Simulation summary

compound & space group & case & method & remark & result & measured \\
\hline
CdZnSSe & P3m1 & - & PBEsol+D3(BJ) & - & calculated band gap 0.68 eV & Cd0.5Zn0.5S0.5Se0.5 (wurtzite, P63mc): band gap 2.43 eV (film, 300 K, optical transmission) \\
cubic ThPt$_{3}$ & Pm$\bar{3}$m & - & DFT-LDA & - & density of states within about 0.2 eV of the Fermi level 0.544 states/eV per atom; mean Fermi velocity 2.018 10⁵ m/s; shear modulus (Hill average) 55.78 GPa; Young's modulus (Hill average) 153.9 GPa; elastic constant C11 293.7 GPa; elastic constant C12 173.5 GPa & - \\
MoHfSiN & R3m & - & DFT (PBEsol) & - & density of states within about 0.2 eV of the Fermi level 0.740 states/eV per atom; mean Fermi velocity 3.123 10⁵ m/s & - \\
trigonal Ag$_{2}$BiAsSnS$_{6}$ & P312 & - & r2SCAN meta-GGA & - & volume 22.0 Å³ per atom & - \\
HfSn2SSe5 & - & sheet, -0.75% biaxial strain in its plane & DFT (PBEsol) & - & mean distance to the nearest neighbour 2.634 Å; height between the outermost atoms 3.303 Å; shortest distance from S to its first shell of neighbours 2.499 Å; longest distance from S to its first shell of neighbours 2.702 Å & - \\
trigonal Sn$_{4}$Ge$_{7}$Si & P3m1 & -0.8% biaxial strain in the (0001) plane & DFT-LDA & - & volume 25.2 Å³ per atom & - \\
CoNiAl2 & P2/m & -0.75% biaxial strain in the (010) plane & MACE-MPA-0 (machine-learned potential) & - & energy relative to the unstrained cell 1.197 meV/atom; mean in-plane stress, positive in tension -2.092 GPa & - \\
monoclinic SnC$_{3}$O$_{8}$ & C2 & - & MACE-MPA-0 (machine-learned potential) & - & bulk modulus 80 GPa & - \\
hexagonal LiBaAs & P$\bar{6}$m2 & +2.4% biaxial strain in the (0001) plane & DFT (PBEsol) & - & volume 27.3 Å³ per atom & - \\
orthorhombic W$_{2}$CoNi & Pmmm & - & DFT (PBEsol) & doubtful: it includes the strain energy of another functional's geometry & energy of formation 0.05 eV per atom & - \\
6H-SiC & P6$_{3}$mc & +4.5% biaxial strain in the (0001) plane & HSE06@PBE & - & calculated band gap 2.63 eV & unstrained SiC (6H, P63mc): band gap 2.9 eV \\
PbHgS2 & R3m & - & PET-MAD-S 1.6 (machine-learned potential) & - & volume 30.5 Å³ per atom & - \\
WSiC2 & P3m1 & - & DFT (PBEsol) & - & volume 11.6 Å³ per atom & - \\
tetragonal Ba$_{2}$CuMoSe$_{6}$ & I4/m & - & DFT (PBEsol) & - & density 5.939 g/cm³; mean distance to the nearest neighbour 2.641 Å; lattice constant a 6.440 Å; lattice constant c 12.24 Å; mean distance from the Mo site to its 6 nearest neighbours 2.562 Å & - \\
orthorhombic Sr$_{2}$RuO$_{2}$S$_{2}$ & Imm2 & +2% biaxial strain in the (001) plane, other dimensions held & r2SCAN meta-GGA & - & energy relative to the unstrained cell 9.931 meV/atom; mean in-plane stress, positive in tension 4.297 GPa & - \\
hexagonal SiO$_{2}$ & P6$_{4}$22 & -1.6% biaxial strain in the (0001) plane & Vashishta (force field) & - & volume 13.1 Å³ per atom & unstrained SiO2 (P6222): volume 13.23 Å³/atom (diffraction) \\